cubic LaCoO3: calculated and measured properties

### Volume
| source | value | notes |
|---|---|---|
| DFT (PBEsol) | 10.81 Å³/atom | calculated |
| WC | 10.9 Å³/atom | calculated |
| PET-OMat-S (machine-learned potential) | 11.32 Å³/atom | calculated |
| r2SCAN meta-GGA | 11.09 Å³/atom | calculated |
| BLYP | 11.78 Å³/atom | calculated |
| AM05 | 10.79 Å³/atom | calculated |
| r2SCAN+U | 10.92 Å³/atom | calculated |
| DFT (PBE) | 11.24 Å³/atom | calculated |
| MACE-MPA-0 (machine-learned potential) | 11.7 Å³/atom | calculated |
| measured | 11.15 Å³/atom | diffraction |

### Lattice constant a
| source | value | notes |
|---|---|---|
| DFT (PBEsol) | 3.777 Å | calculated |
| DFT (PBE) | 3.835 Å | calculated |
| r2SCAN meta-GGA | 3.813 Å | calculated |
| measured | 3.82 Å | diffraction |